Computed values

At the r²SCAN+rVV10 level, AlGaSb$_{2}$ (P3m1, no. 156) shows a heat of formation of -0.2 eV per atom. According to rev-vdW-DF2, SbIF$_{2}$ (Amm2, no. 38) has a heat of formation of -1.6 eV per atom. According to r2SCAN meta-GGA, CoFeSi$_{4}$ (P4/mmm, no. 123) has a heat of formation of -0.2 eV per atom. According to r2SCAN meta-GGA, PtMgNaH$_{6}$ (F$\bar{4}$3m, no. 216) has a heat of formation of -0.2 eV per atom. According to r²SCAN+rVV10, ZrPbBr$_{2}$ (P$\bar{3}$m1, no. 164) has a heat of formation of -1.1 eV per atom. At the r2SCAN meta-GGA level, Zr$_{5}$Li$_{2}$S$_{8}$ (C2/m, no. 12) shows a heat of formation of -1.8 eV per atom. According to r²SCAN+rVV10, MgRb$_{2}$GeS$_{4}$ (C2, no. 5) has a heat of formation of -1.2 eV per atom. At the r2SCAN meta-GGA level, Tl2AgCuI4 (I-42m) shows a heat of formation of -0.5 eV per atom. According to HSE06 hybrid DFT, zinc-blende CuI has a heat of formation of -0.4 eV per atom. In experiments on CuI (F-43m), the formation enthalpy is -67.8 kJ/mol (298.15 K). According to r²SCAN+rVV10, NaCl-type SnTe has a heat of formation of -0.3 eV per atom. Experiment gives SnTe (Fm-3m) a formation enthalpy of -60.7 kJ/mol (298 K). At the r2SCAN meta-GGA level, Cu$_{2}$SrBaSi$_{2}$ (P$\bar{3}$m1, no. 164) shows a heat of formation of -0.3 eV per atom. At the r2SCAN meta-GGA level, PtBa$_{2}$Na (R$\bar{3}$m, no. 166) shows a heat of formation of -0.5 eV per atom. At the r²SCAN+rVV10 level, Ru$_{3}$Hf$_{2}$LuSi$_{3}$ (Ima2, no. 46) shows a heat of formation of -1.0 eV per atom. According to r2SCAN meta-GGA, Cs2Rh2AuBi2 (I4/mmm) has a heat of formation of -0.3 eV per atom. At the r2SCAN meta-GGA level, Ga$_{2}$MgLi$_{2}$ (R$\bar{3}$m, no. 166) shows a heat of formation of -0.2 eV per atom. According to r2SCAN meta-GGA, Hg2Sb4O5Br4 (C2/c) has a heat of formation of -1.0 eV per atom. At the r2SCAN meta-GGA level, PtCa$_{2}$SiI (R3m, no. 160) shows a heat of formation of -1.3 eV per atom. According to rev-vdW-DF2, demicheleite-(I) (BiSI) has a heat of formation of -0.4 eV per atom. In experiments on BiSI (Pnma), the formation enthalpy is -121.7 kJ/mol, or -0.4204 eV/atom (powder, 298 K, EMF of concentration cells). According to r2SCAN meta-GGA, PtBaP (P$\bar{6}$m2, no. 187) has a heat of formation of -1.2 eV per atom. At the r2SCAN meta-GGA level, Na2TiO3 (C2/m) shows a heat of formation of -2.6 eV per atom. Measurements on Na2TiO3 (phase not stated) find a formation enthalpy of -2.746 eV/atom (298 K). At the r2SCAN meta-GGA level, Ta$_{2}$LiN$_{3}$ (Immm, no. 71) shows a heat of formation of -1.3 eV per atom. At the r²SCAN+rVV10 level, BaPb2S3 (Imm2) shows a heat of formation of -1.2 eV per atom. At the r²SCAN+rVV10 level, SnZrS$_{4}$ (P2/m, no. 10) shows a heat of formation of -1.1 eV per atom. According to r2SCAN meta-GGA, Pt$_{4}$B (Pmma, no. 51) has a heat of formation of -0.2 eV per atom.